1. KTiF4 [#11]: r2SCAN+U largest site-resolved magnetic moment 0.70 Bohr magnetons, μ0M 0.00 T, min(E_non-FM) − EFM -9 meV per magnetic atom
2. Nb3Mn8Zn2Al3 [#139]: DFT (r2SCAN) V/N 14.8 Å3/atom
3. PbBiO2F [#62]: r2SCAN+rVV10 magnetic moment 0.00 μB per atom
4. Ca2Mn3O8 [C2/m]: hybrid DFT (HSE06) redshift of the HSE06 gap Eg upon FM alignment of the moments 0.10 eV, HSE06 energy gap of the FM spin configuration 3.34 eV
5. Hf2FeCoSb2 [#115]: DFT (PBE) largest site-resolved magnetic moment 1.03 Bohr magnetons, μ0M 0.10 T, unsigned degree of spin polarisation at EF 93 %, min(E_non-FM) − EFM 13 meV per magnetic atom
6. Mn2Fe3Ge2 [#160]: DFT (PBE) magnetic moment 0.02 μB per atom
7. YbBi2O4Cl [#123]: DFT (r2SCAN) largest site-resolved magnetic moment 0.91 Bohr magnetons, μ0M 0.00 T, min(E_non-FM) − EFM -3 meV per magnetic atom; vs experiment: saturation moment per atom = 0.225 μB (tetragonal P4/mmm, powder, in a saturating field, 0.4 K, isothermal magnetization up to 70 kOe)
8. K2NbVN4 [#51]: r2SCAN+rVV10 magnetic moment 0.00 μB per atom
9. Sm2Rh17 [#166]: DFT (PBE) (remark: 4f levels left out) calculated energy gap 0.00 eV
10. Ta3Te [Pm-3n]: DFT (PBE) density 14.93 g/cm³, crystal binding energy relative to isolated atoms 6.62 eV per atom, DOS at the Fermi level 0.57 per eV per atom
11. NaMoO3 [R-3], double counting: following, kelvin: 600: PBEsol+DMFT at 600 K magnetic-ion character at the poorer band edge in DMFT, set to 0 if gapless or if a wide band determines the gap 0.0 %
12. Rb2LiGdBr6 [#225]: DFT (PBE) magnetic moment 0.70 μB per atom